Simulation summary

Within GGA-PBEsol, ordered Si0.5Ge0.5 (space group Pmma, #51) is found to have a unit-cell parameter a of 3.926 Å, a lattice parameter b of 3.936 Å, a cell length c of 5.550 Å, a crystallographic density Dx of 3.900 g cm⁻³, a nearest-neighbor distance averaged over all atoms of 2.388 Å and a minimum first-shell distance around Si of 2.369 Å.
Within GGA-PBEsol, SmLaSb2Te2 (space group P4mm, #99) (+0.75% isotropic strain within the (100) plane) is found to have a calculated E_gap of 0.00 eV.
Within r²SCAN, dhcp Pd (space group P63/mmc) is found to have a Debye temperature (elastic) of 201.5 K. In the lab, Pd (Fm-3m) shows a Debye temperature of 275 K (from elastic constants, elastic constants extrapolated to 0 K).
Within GGA-PBEsol, Föppl-structure LiO (+1.6% [11-20] uniaxial strain) is found to have a mean atomic volume of 8.3 Å³/atom. In the lab, unstrained LiO (P63/mmc) shows a volume of 8.47 Å³/atom (diffraction).
Within GGA-PBEsol, orthorhombic tridymite (SiO2) (space group C2221, #20) is found to have a conduction-band effective mass of 0.55 m0. In the lab, SiO2 (amorphous) shows an electron mass of 0.5 m_e (film, tunnelling effective mass, thermally grown thin oxide, Fowler-Nordheim tunnelling).
Within PW91, CsVMo2O8 (space group P-3m1, #164) (pressure: 8 GPa) is found to have a mean atomic volume of 16.1 Å³/atom. As measured, CsVMo2O8 (P-3m1) at ambient pressure has a volume of 18.45 Å³/atom (diffraction).
Within GGA-PBEsol, GaCdInO4 (space group R3m) (at 7.5 GPa) is found to have a calculated minimum direct energy gap of 0.807 eV.
Within PET-OMat-S+D3(BJ) (machine-learned potential), tetragonal PbTiO3 (+0.8% [110] uniaxial strain) is found to have a mean atomic volume of 12.8 Å³/atom. Experimentally, unstrained PbTiO3 (P4mm) has a volume of 12.62 Å³/atom (298 K, diffraction).
Within GGA-PBE, ZrTiN (space group Cmmm, #65) (-2% [010] uniaxial strain) is found to have an electronic density of states near the Fermi level (within about 0.2 eV) of 0.524 states/eV per atom, a strain energy per atom of 6.078 meV atom⁻¹ and an axial stress under uniaxial loading (tensile positive) of -6.927 GPa.
Sr2GaSbO6 (space group P4/mmm, #123) (at the lattice parameters of Ba2GaSbO6) was studied in MACE-MPA-0 (machine-learned potential), where its bulk modulus K equals 93 GPa.
MoSeTe (space group P-3m1, #164) was studied in DFT-LDA, where its harmonic average of the effective mass of holes over crystal directions equals 1.217 m0.
Within GGA-PBE, 2H-Ag ((0001) biaxial strain, ε∥ = -3%, ε⊥ = 0) is found to have a calculated E_gap of 0.00 eV. Experiment gives unstrained Ag (phase not stated) a band gap of 0 eV (a metal, no gap).
A 2D slab of PtAsF (in-plane uniaxial ε = +3%, ⊥ shortest lattice translation) was studied in DFT-LDA (remark: doubtful), where its electron affinity equals 4.49 eV.
ordered In0.5Ga0.5P (space group P3m1, #156) (-2% [1-100] uniaxial strain) was studied in GFN1-xTB (tight binding), where its mean atomic volume equals 24.0 Å³/atom.
Within GGA-PBE, NdFeAuSi3 (space group P-6m2, #187) is found to have a mean atomic volume of 16.5 Å³/atom.
SnGeSi2O8 (space group P1, #1) ((001) biaxial strain, ε∥ = +3%, ε⊥ = 0) was studied in r²SCAN, where its nearest-neighbor distance averaged over all atoms equals 1.689 Å, its minimum first-shell distance around Ge equals 1.737 Å and its longest Ge bond length in the first coordination shell equals 1.754 Å.
PdSn4 (space group Ccce, #68) was studied in GGA-PBEsol, where its unit-cell parameter a equals 6.430 Å, its lattice parameter b equals 11.43 Å, its cell length c equals 6.410 Å, its crystallographic density Dx equals 8.193 g cm⁻³ and its nearest-neighbor distance averaged over all atoms equals 2.779 Å. In the lab, PdSn4 (Ccce) shows a = 6.441 Å (298 K, Bond X-ray diffractometry, on the paper's own axes).
Within GGA-PBE, Rb2Sn2O3 (space group R-3m, #166) (remark: without LO-TO splitting) is found to have a maximum zone-center phonon frequency (no LO-TO splitting) of 640 1/cm.
Within PBE+U, Na4FeNi2O6 (space group C2/m) is found to have a unit-cell parameter a of 7.879 Å, a lattice parameter b of 5.734 Å, a cell length c of 7.799 Å and a lattice parameter β (conventional cell) of 90.40 degrees.
Within PW91, NiSi2 (space group Fm-3m, #225) is found to have an electronic density of states near the Fermi level (within about 0.2 eV) of 0.295 states/eV per atom and a Fermi velocity averaged over the Fermi surface of 6.732 10⁵ m/s.
Within GGA-PBEsol, ordered Ba0.25Ca0.75 (space group Fm-3m, #225) (remark: doubtful) is found to have an electronic density of states near the Fermi level (within about 0.2 eV) of 1.496 states/eV per atom and a Fermi velocity averaged over the Fermi surface of 2.112 10⁵ m/s.
ordered W0.5Mo0.5S2 (space group P-6m2, #187) (+3% isotropic strain within the (0001) plane) was studied in GFN1-xTB (tight binding) (remark: doubtful: it relaxed to a cell whose proportions differ from the given one's by over 8%), where its mean atomic volume equals 18.2 Å³/atom.
Sr2HfZrN4 (space group C2/m) was studied in r²SCAN, where its calculated E_gap equals 0.59 eV.
MnP-type NiGe was studied in PET-OMat-S (machine-learned potential), where its mean atomic volume equals 13.6 Å³/atom. Measurements on it find a volume of 13.40 Å³/atom (diffraction).